Calculated properties

We ran DFT-r2SCAN on cubic Ag$_5$Ca (F$\bar{4}$3m) and found that its phonon-limited resistivity at 300 K along the most conductive direction (r2SCAN) is 12.42 uOhm cm, its ρ$_{max}$/ρ$_{min}$ over crystal directions in r2SCAN is 1.00, its ρ$_{ph}$(77 K) from Ziman's formula with r2SCAN is 2.76 uOhm cm, its phonon-limited (1/ρ)(dρ/dT) at T = 300 K from r2SCAN is 0.341 % per K, its Drude relaxation time at 300 K (r2SCAN) is 11.4 fs and its ħω_p (r²SCAN) is 5.88 eV.
We ran DFT-r2SCAN on the (100) surface of Be2Si9S20 (I-42m) and found that its E$_{vac}$ − E$_{VBM}$ is 6.38 eV.
When trigonal InZn$_2$Ag$_3$ (P$\bar{3}$m1) is calculated with G₀W₀@r²SCAN, the inelastic lifetime τ of 2 eV electrons in the G0W0 approximation is 18.6 fs, the electron IMFP at 2 eV (G0W0) is 23.3 nm, the electron IMFP at 5 eV (G0W0) is 4.7 nm, the quasihole lifetime at 2 eV from one-shot GW is 15.9 fs and the hole λ$_{inel}$ (2 eV, G₀W₀) is 17.5 nm.
When Sr2Be2Al2O7 (R-3m) is calculated with r²SCAN+rVV10, the volume is 14.8 Å^3/atom.
We ran r²SCAN+U on CuMgO2 (Cmme) and found that its magnetization M is 0.00 μ_B/atom.
When BiCdO2Cl (Pnma) is calculated with r²SCAN with the gap of HSE06, with independent particles, the thin-film extinction coefficient (k) at λ = 193 nm is 0.90 and the thin-film refractive index (n) at λ = 193 nm is 2.24.
We ran Boltzmann equation in r²SCAN on monoclinic SnPtO$_4$ (P2/m) (temperature: 300) and found that its directionally averaged lattice contribution to the thermal conductivity at 300 K (DFT, r2SCAN) is 28.8 W/(m K), its minimum over directions of the lattice thermal conductivity κ$_l$ at 300 K from r2SCAN Boltzmann transport is 19.90 W/(m K), its κ$_L$,max/κ$_L$,min at 300 K (r2SCAN, BTE) is 2.24, its mean phonon Γ/ω at 300 K (r2SCAN BTE) is 0.87 % and its fractional contribution of intermode tunnelling to κ$_{ph}$ at T = 300 K from the phonon Boltzmann equation in r2SCAN is 0.70 %.
We ran DFT-r2SCAN on monoclinic TaLi$_5$O$_5$ (C2/m) and found that its ΔH$_f$ is -2.53 eV per atom.
We ran DFT-r2SCAN on the (211) surface of V6IrSi (P-4m2) and found that its surface energy σ is 2.98 J m⁻².
When cubic CuMgGe (F$\bar{4}$3m) is calculated with DFT-r2SCAN, the phonon-limited resistivity at 300 K along the most conductive direction (r2SCAN) is 7.70 uOhm cm, the ρ$_{max}$/ρ$_{min}$ over crystal directions in r2SCAN is 1.00, the ρ$_{ph}$(77 K) from Ziman's formula with r2SCAN is 1.15 uOhm cm, the phonon-limited (1/ρ)(dρ/dT) at T = 300 K from r2SCAN is 0.365 % per K, the Drude relaxation time at 300 K (r2SCAN) is 12.5 fs and the ħω_p (r²SCAN) is 7.12 eV.
As measured, WC (P-6m2) has a shear modulus of 270 GPa (ceramic, typical value) and a Young's modulus of 700 GPa (approximate). We ran DFT-r2SCAN on alpha-WC and found that its G is 296 GPa and its modulus of elasticity is 715 GPa.
When trigonal Al$_4$LaCaSi$_4$ (P$\bar{3}$m1) (gap: HSE06, wavelength: 365, period: 100, width: 30, height: 150) is calculated with an index that was given by hand (remark: with an index that was given by hand), the extinction ratio of the wire grid at 365 nm is 52.3 dB, the pass-axis transmittance of the wire grid at 365 nm is 59 %, the thin-film refractive index (n) at λ = 365 nm is 3.91 and the thin-film extinction coefficient (k) at λ = 365 nm is 2.30.
We ran DFT-r2SCAN on cubic InPtMg (F$\bar{4}$3m) and found that its bulk modulus B is 93 GPa.
When NH4In4IBr4 (P21/m) is calculated with DD-RSH-CAM with spin-orbit coupling, the calculated bandgap energy is 1.78 eV.
Measurements on CsTaN2 (Fd-3m) find a band gap of 2.2 eV (powder, diffuse reflectance). When CsTaN2 (I-42d) is calculated with DFT-HSE06, the calculated direct band gap is 3.26 eV.
When HgZnAsI (Pna21) (wavelength: 355, thickness: 2000, diameter: 80, bias: 5, gap: HSE06, bands: semilocal) is calculated with a photodiode's simulation (drift-diffusion, with HSE06's gap and AMSET on r²SCAN's bands), the bandwidth (BW) as a photodiode is 3.68 GHz, the QE (λ = 355 nm) is 100 %, the bandwidth-efficiency product (BEP) is 3.68 GHz and the saturation current density J$_{sat}$ is 228.5 A/cm².
We ran DFT-r2SCAN on rhombohedral Tc$_7$N (R$\bar{3}$) and found that its ΔH$_f$ is -0.07 eV per atom.
When hexagonal Bi$_3$Au$_2$ (P6$_3$/mmc) is calculated with r²SCAN+rVV10, the bulk modulus B is 81 GPa.
When hexagonal ZrAl$_3$ZnN$_5$ (P6$_3$mc) is calculated with DFT-r2SCAN, the electronic dielectric permittivity ε$_{el}$ (r2SCAN meta-GGA) is 5.74.
We ran vdW-DF-cx on rhombohedral PtSeS (R3m) and found that its volume is 20.9 Å^3/atom.
We ran DFT-r2SCAN on Fe2NiH (P-3m1) and found that its magnetization M is 1.54 μ_B/atom.
We ran DFT-r2SCAN on orthorhombic AlWGe (Fdd2) and found that its magnetization M is 0.00 μ_B/atom.
When tetragonal Nb$_5$Ti$_3$Ba$_2$O$_{12}$ (P4mm) is calculated with DFT-r2SCAN, the mass density is 6.38 g/cc, the E$_{hull}$ (compound itself excluded from the hull) is 8 meV atom⁻¹, the cohesive energy of the solid is 6.66 eV per atom and the density of states at the Fermi energy is 0.27 per eV per atom.
When HfNbC2 (I41/amd) is calculated with DFT-r2SCAN, the ΔH$_f$ is -0.87 eV per atom.